Q: What does DD-RSH-CAM give for a P_{Se} center (next to 3 Cd and 1 Mg) in rhombohedral MgCd5S2Se4 [R3, rhombohedral] (on 1 of 8 sublattice sites) (remark: doubtful)?
A: The calculated widest band gap in the vicinity of the Fermi level is 1.146 eV.

Q: What does B3LYP give for triclinic Cs6Pt3CP5 [P1, triclinic] (closely spaced dopants)?
A: The calculated widest band gap in the vicinity of the Fermi level is 1.224 eV and the calculated energy separation between the highest filled and lowest empty states is 1.224 eV.

Q: What does HSE06 give for Ir substituting for Zn (site 5 of 8) in ZnS [P3m1] (1 in 24)?
A: The calculated widest band gap in the vicinity of the Fermi level is 1.566 eV, the calculated energy separation between the highest filled and lowest empty states is 1.566 eV and the net spin magnetization integrated over the cell is 3 μ_B.
Experimentally, undoped ZnS (β, F-43m) has a band gap of 3.6 eV (0 K).

Task: estimate the PBEsol result for an Ir_{Si} center (site 5 of 5) in trigonal carborundum [P3m1, trigonal] (on 1 of 20 sublattice sites) (remark: doubtful).
Answer: calculated widest band gap in the vicinity of the Fermi level 0.473 eV
As measured, undoped SiC (6H, P63mc) has a band gap of 3.0 eV (300 K).

Q: What does B3PW91 give for a Cd_{Be} center in beta-beryllium monoxide (on 1 of 32 sublattice sites)?
A: The calculated widest band gap in the vicinity of the Fermi level is 7.941 eV and the calculated energy separation between the highest filled and lowest empty states is 7.941 eV.
Experimentally, undoped BeO (P63mc) has a band gap of 10.4 eV.

Q: What does GW (G0W0 from r²SCAN) give for In2S3 [R-3c]?
A: The calculated widest band gap in the vicinity of the Fermi level is 1.415 eV and the calculated energy separation between the highest filled and lowest empty states is 1.415 eV.
As measured, In2S3 (β, I41/amd) has a band gap of 2.1 eV (indirect).

Task: estimate the HSE06 result for a Zn_{Si} center in cubic bismuth orthosilicate [I-43d, cubic] (on 1 of 6 sublattice sites).
Answer: calculated widest band gap in the vicinity of the Fermi level 4.400 eV, calculated energy separation between the highest filled and lowest empty states 0.302 eV, net spin magnetization integrated over the cell 2 μ_B and highest spin magnetic moment among all atomic sites 0.148 μ_B
In the lab, undoped Bi4Si3O12 (I-43d) shows an optical gap of 4.35 eV (single crystal, transmission cut-off wavelength).

Task: estimate the HSE06@PBE result for zinc blende aluminium arsenide [F-43m, cubic].
Answer: calculated widest band gap in the vicinity of the Fermi level 2.088 eV and calculated energy separation between the highest filled and lowest empty states 2.088 eV
When it is measured, the band gap is 2.16 eV.

Q: What does HSE06 give for magnesium metagermanate ilmenite?
A: The calculated widest band gap in the vicinity of the Fermi level is 5.951 eV and the calculated energy separation between the highest filled and lowest empty states is 5.951 eV.
In experiments on MgGeO3 (Pbca), the optical gap is 5.68 eV (polycrystal, 295 K, diffuse reflectance).

Q: What does DD-RSH-CAM give for a Co_{Al} center in chalcopyrite silver aluminum ditelluride (on 1 of 8 sublattice sites) (remark: doubtful: the step to a band edge, which was taken from another method's bands, may not hold here)?
A: The calculated widest band gap in the vicinity of the Fermi level is 1.595 eV.
In the lab, undoped AgAlTe2 (I-42d) shows a band gap of 2.27 eV.

Task: estimate the HSE06 result for a Cd_{Zn} center (site 1 of 2) in orthorhombic trizinc divanadate [Cmce, orthorhombic] (on 1 of 6 sublattice sites).
Answer: calculated widest band gap in the vicinity of the Fermi level 4.505 eV and calculated energy separation between the highest filled and lowest empty states 4.505 eV
Experimentally, undoped Zn3V2O8 (Cmce) has a band gap of 2.96 eV (powder, UV-vis absorption edge with integrating sphere).

Task: estimate the HSE06 result for an I_{Te} center (5-fold site) in orthorhombic Na2PtTe2 [Cmc2_1, orthorhombic] (on 1 of 12 sublattice sites).
Answer: calculated widest band gap in the vicinity of the Fermi level 1.229 eV and calculated energy separation between the highest filled and lowest empty states 0.000 eV

Q: What does PBEsol give for monoclinic Ge3Si13 [C2, monoclinic]?
A: The calculated widest band gap in the vicinity of the Fermi level is 0.317 eV and the calculated energy separation between the highest filled and lowest empty states is 0.317 eV.

Q: What does r²SCANh give for an Al_{In}⁰ center (site 4 of 4) in trigonal In2AlPSb2 [P3m1, trigonal] (48-atom host supercell)?
A: The calculated widest band gap in the vicinity of the Fermi level is 0.257 eV and the calculated energy separation between the highest filled and lowest empty states is 0.257 eV.

Q: What does DD-r²SCANH give for Na substituting for Si (site 2 of 3) in orthorhombic BaSi2 [Pnma] (1 in 16)?
A: The calculated widest band gap in the vicinity of the Fermi level is 0.413 eV, the calculated energy separation between the highest filled and lowest empty states is 0.413 eV, the net spin magnetization integrated over the cell is 1 μ_B and the highest spin magnetic moment among all atomic sites is 0.158 μ_B.
Experiment gives undoped BaSi2 (Pnma) a band gap of 1.24 eV (diffuse reflectance).

Task: estimate the HSE06 result for Hg2Zn5Te7 [R3m].
Answer: calculated widest band gap in the vicinity of the Fermi level 1.101 eV and calculated energy separation between the highest filled and lowest empty states 1.101 eV

Q: What does HSE06 give for Zn substituting for Cd (site 4 of 6) in MgCd6SeTe6 [R3m] (5.56% Zn)?
A: The calculated widest band gap in the vicinity of the Fermi level is 1.581 eV and the calculated energy separation between the highest filled and lowest empty states is 1.581 eV.

Q: What does HSE06 give for Cd substituting for Ga (site 4 of 4) in InGa4Al3As8 [Pm] (1 in 16)?
A: The calculated widest band gap in the vicinity of the Fermi level is 1.487 eV and the calculated energy separation between the highest filled and lowest empty states is 0.000 eV.

Q: What does HSE06 give for a Cl_{S} center (site 4 of 6) in monoclinic Cd2HgZn3S6 [Pm, monoclinic] (doped with 8.33% chlorine)?
A: The calculated widest band gap in the vicinity of the Fermi level is 1.719 eV and the calculated energy separation between the highest filled and lowest empty states is 0.000 eV.

Task: estimate the r2SCAN result for a V_{P}⁰ center (next to 2 Al and 2 In) in orthorhombic In4AlP3As2 [Imm2, orthorhombic] (30-atom host supercell) (remark: doubtful: the moment doesn't fit the electron count, so bands are partly filled on this k-mesh).
Answer: calculated widest band gap in the vicinity of the Fermi level 0.673 eV and calculated energy separation between the highest filled and lowest empty states 0.000 eV

Task: estimate the HSE06 result for an Al_{In} center in chalcopyrite silver indium ditelluride (doped with 25% aluminum).
Answer: calculated widest band gap in the vicinity of the Fermi level 1.214 eV and calculated energy separation between the highest filled and lowest empty states 1.214 eV
In the lab, undoped AgInTe2 (chalcopyrite, I-42d) shows a band gap of 0.96 eV.

Q: What does DD-r²SCANH give for BeCdSe2 [Pmn21]?
A: The calculated widest band gap in the vicinity of the Fermi level is 2.837 eV and the calculated energy separation between the highest filled and lowest empty states is 2.837 eV.

Q: What does HSE06 give for a B_{Si} center in cubic monocalcium silicate perovskite [Pm-3m, cubic] (on 1 of 8 sublattice sites)?
A: The calculated widest band gap in the vicinity of the Fermi level is 5.461 eV and the calculated energy separation between the highest filled and lowest empty states is 0.000 eV.

Task: estimate the B3PW91 result for P substituting for S (site 1 of 3) in LiBa2AlS4 [P21/m] (1 in 16) (remark: doubtful).
Answer: calculated widest band gap in the vicinity of the Fermi level 1.867 eV